Simulation summary

1. NbGaAl4 (P6322), spin-orbit: if heavy: isotropic Eliashberg theory in r2SCAN superconducting temperature by isotropic Eliashberg theory 16.6 K
2. Ca4N2F (P4/mmm): r²SCAN net magnetic moment 0.14 μB/atom
3. AuCa2P (P21/m), temperature: 300: Boltzmann equation in r2SCAN mean lattice thermal conductivity at 300 K by the Boltzmann equation in r2SCAN 2.45 W/(m K), lattice thermal conductivity in its worst direction at 300 K by the Boltzmann equation in r2SCAN 2.30 W/(m K), ratio of the best direction's lattice thermal conductivity to the worst's at 300 K by the Boltzmann equation in r2SCAN 1.14, mean width of the phonons, as a share of their frequency, at 300 K by the Boltzmann equation in r2SCAN 2.10 %, share of the lattice thermal conductivity that is tunnelling between modes at 300 K by the Boltzmann equation in r2SCAN 7.00 %
4. Zn3Ag (P-4m2): r²SCAN root-mean-square Fermi velocity 12.16 10⁵ m/s, plasma frequency along a 5.14 eV, plasma frequency along b 5.14 eV, plasma frequency along c 5.85 eV
5. NbYB4 (P6/mmm), (0001) surface plane: r²SCAN surface energy 2.75 J/m2
6. Ga2CdSiN4 (R-3): r²SCAN energy above competing phases 304 meV/atom
7. C15 Ni2Y: r²SCAN volume 15.1 Å³/atom; vs observed: volume = 15.36 Å³/atom (diffraction)
8. MoVHf (Imma): r²SCAN net magnetic moment 0.00 μB/atom
9. MnZnSe2 (P-4m2): HSE net magnetic moment 0.00 μB/atom
10. In2AgLiTe4 (I-4), temperature: 300: Boltzmann equation in PET-MAD, on a structure that the potential relaxed and DFT didn't share of the lattice thermal conductivity that is tunnelling between modes at 300 K by the Boltzmann equation in a learned potential 1.86 %, share of the heat-carrying phonons' scattering that is by four-phonon collisions at 300 K by the Boltzmann equation in a learned potential 28.4 %, free path beyond which half of the heat is carried at 300 K by the Boltzmann equation in a learned potential 107.5 nm, lattice thermal conductivity along a at 300 K by the Boltzmann equation in a learned potential 2.76 W/(m K), lattice thermal conductivity along b at 300 K by the Boltzmann equation in a learned potential 2.76 W/(m K), lattice thermal conductivity along c at 300 K by the Boltzmann equation in a learned potential 2.71 W/(m K)
11. ScB12 (I-42m): r²SCAN net magnetic moment 0.00 μB/atom
12. ZnSb2 (P21/c), temperature: 300, bands: hse06, carriers: holes, doping: 19: strained cells' stresses (r2SCAN+rVV10) longitudinal modulus, as AMSET was given it 79 GPa